Simulation summary

KAg2VO4 (I-42m), (100) surface, 8.7 Å film / LDA / calculated Eg: 1.09 eV
Ag1 Ca2 Cu2 (C2/c) / HSE06 / calculated Eg: 0.00 eV
As2 Ga1 In1 (Pmc21) / MGGAC / calculated Eg: 1.29 eV; vs measured: Ga0.5In0.5As (alloy, F-43m): band gap = 0.72 eV (polycrystal, 300 K, direct, n = 5e16 to 2.5e18 cm-3, photoconductivity)
Mo1 Nb1 S2 Se2 (Cm), freestanding sheet, 2 layers thick / HSE06+D3(BJ) / calculated Eg: 0.00 eV
bismuth oxysulphide (Bi2O2S) (Pnnm), (001)-oriented surface, 7.6 Å thin film / HSE06 / calculated Eg: 2.48 eV
S1 Se1 Sn1 (110) (F-43m), 9.4 Å thin film / HISS / calculated Eg: 1.65 eV; vs measured: S1 Se1 Sn1 (alloy, P-3m1): band gap = 1.59 eV (nanostructure, diffuse reflectance)
elemental silicon (Si) (P21/m), (001)-oriented surface, 15.7 Å thick hydrogen-passivated film / revTPSS / calculated Eg: 0.31 eV; vs measured: bulk Si (diamond cubic, Fd-3m): band gap = 1.12 eV (300 K, absorptance spectroscopy with Tauc analysis)
Cr2 In1 O8 Sc1 (P-3m1) / HSE06 / calculated Eg: 3.02 eV
As1 Cu1 Hf1 Si1 (100) (P4/nmm), 3.6 Å thin film / r2SCAN / calculated Eg: 0.00 eV
Cu1 Fr1 O2 (100) (Cmcm), 13.7 Å thin film / r2SCAN / calculated Eg: 0.98 eV
Ag2 Cu2 O6 Te1 (010) (C2/m), 13.2 Å thin film / HSE06 (remark: not the ground state) / calculated Eg: 1.89 eV
SrInAlTe4, (100) film, about 12 Å thick (on the ordered crystal's own axes), with Se for the outermost Te / HSE06 / calculated Eg: 1.93 eV
Ge4 Ti3 Zr2 (010) (P21/c), 3.4 Å thin film / HSEsol / calculated Eg: 0.00 eV
Cd4 Hg1 S1 Se4 (100) (Imm2), 6.4 Å thin film / HISS / calculated Eg: 2.34 eV
Ti5In (Cmmm), (100) surface, 8.2 Å film / HSE06 / calculated Eg: 0.00 eV
CaNiSi2 (Cmcm) / mBEEF / calculated Eg: 0.00 eV